DFT results

Task: estimate the PBE+D3(BJ) result for orthorhombic LiMgN (remark: doubtful; without LO-TO splitting).
Answer: top optical phonon 642 cm-1

Q: What does PBE give for Ga4PN3 (space group P-43m) (at 10 GPa) (remark: without LO-TO splitting)?
A: The top optical phonon is 583 cm-1.

Q: What does PET-OMat-S (machine-learned potential) give for tetragonal potassium gold manganese sulfide (KAuMnS2) (space group No. 119) (remark: not the ground state; without LO-TO splitting)?
A: The top optical phonon is 249 cm-1.

Task: estimate the MACE-MPA-0 (machine-learned potential) result for SrAl2HfO6 (space group R32) (remark: without LO-TO splitting).
Answer: top optical phonon 776 cm-1

Q: What does LDA give for rhombohedral potassium cadmium phosphide (K4CdP2) (space group No. 166) (uniaxial strain ε = +2% along [0001]) (remark: without LO-TO splitting)?
A: The top optical phonon is 345 cm-1.
Measurements on unstrained K4CdP2 (R-3m) find a highest zone-centre phonon of 355 cm⁻¹ (powder, far-infrared absorption).

Q: What does PET-MAD-S 1.6 (machine-learned potential) give for rhombohedral cadmium zinc selenide (CdZnSe2) (space group No. 160) (remark: without LO-TO splitting)?
A: The top optical phonon is 209 cm-1.

Q: What does MACE-MPA-0 (machine-learned potential) give for cubic barium magnesium platinum oxide (BaMgPt6O8) (space group No. 200) (remark: without LO-TO splitting)?
A: The top optical phonon is 508 cm-1.

Task: estimate the r²SCAN result for B1 AgCl (uniaxial strain ε = +1.5% along [001]) (remark: without LO-TO splitting).
Answer: top optical phonon 122 cm-1
Experimentally, unstrained AgCl (Fm-3m) has a highest zone-centre phonon of 105 cm⁻¹ (290 K, far-infrared reflection).

Task: estimate the MACE-MPA-0 (machine-learned potential) result for a two-dimensional crystal of Ga2SeS (remark: without LO-TO splitting).
Answer: top optical phonon 305 cm-1

Task: estimate the PBE result for hcp Au (space group No. 194) (remark: without LO-TO splitting).
Answer: top optical phonon 130 cm-1

Task: estimate the PET-OMat-S (machine-learned potential) result for tetragonal Cu4CdCaSn2S8 (space group No. 111) (remark: without LO-TO splitting).
Answer: top optical phonon 340 cm-1

Task: estimate the PET-OMat-S (machine-learned potential) result for monoclinic platinum nickel silicide (Pt3NiSi4) (space group No. 6) (remark: without LO-TO splitting).
Answer: top optical phonon 426 cm-1

Q: What does PET-OMAD-S (machine-learned potential) give for wurtzite GaAs (space group P63mc) (+3.6% uniaxial strain along [11-20], other dimensions held) (remark: without LO-TO splitting)?
A: The top optical phonon is 244 cm-1.
In the lab, GaAs (P63mc) shows a highest zone-centre phonon of 267 cm⁻¹ (nanostructure, Raman scattering at room temperature).

Task: estimate the PET-OMat-S (machine-learned potential) result for trigonal Cd3Be3S5Te (space group No. 156) (remark: without LO-TO splitting).
Answer: top optical phonon 621 cm-1

Task: estimate the MACE-MPA-0 (machine-learned potential) result for monoclinic K2GeO3 (space group No. 15) (remark: without LO-TO splitting).
Answer: top optical phonon 754 cm-1

Q: What does LDA give for TiS2 (space group P-3m1) (-3% biaxial strain in the (0001) plane) (remark: without LO-TO splitting)?
A: The top optical phonon is 405 cm-1.

Q: What does PET-MAD-S 1.6 (machine-learned potential) give for NbMoN2 (space group Cm) (remark: without LO-TO splitting)?
A: The top optical phonon is 571 cm-1.

Q: What does PBE give for orthorhombic ZnSnPSb (space group No. 25) (remark: without LO-TO splitting)?
A: The top optical phonon is 286 cm-1.

Task: estimate the MACE-MPA-0 (machine-learned potential) result for cubic nickel oxide (NiO) (space group No. 225) (with the lattice vectors of MnO) (remark: without LO-TO splitting).
Answer: top optical phonon 176 cm-1
As measured, NiO (Fm-3m) has a highest zone-centre phonon of 399 cm⁻¹ (at room temperature, by infrared reflectivity, on a single crystal).

Q: What does PBE give for trigonal indium gallium aluminum arsenide (InGaAlAs3) (space group No. 156) (uniaxial strain ε = +0.75% along [11-20]) (remark: without LO-TO splitting)?
A: The top optical phonon is 347 cm-1.

Q: What does PET-OMat-S (machine-learned potential) give for In2B5P2Sb5 (space group Cm) (remark: without LO-TO splitting)?
A: The top optical phonon is 645 cm-1.

Task: estimate the r²SCAN result for trigonal Al2PAs (space group No. 156) (+1.5% biaxial strain in (0001), no Poisson relaxation) (remark: without LO-TO splitting).
Answer: top optical phonon 459 cm-1

Task: estimate the MACE-MPA-0+D3(BJ) (machine-learned potential) result for rhombohedral NaLiTaNbO6 (space group No. 146) (remark: without LO-TO splitting).
Answer: top optical phonon 912 cm-1

Q: What does PBEsol+D3 give for BaI2 (space group Pnma) (remark: without LO-TO splitting)?
A: The top optical phonon is 116 cm-1.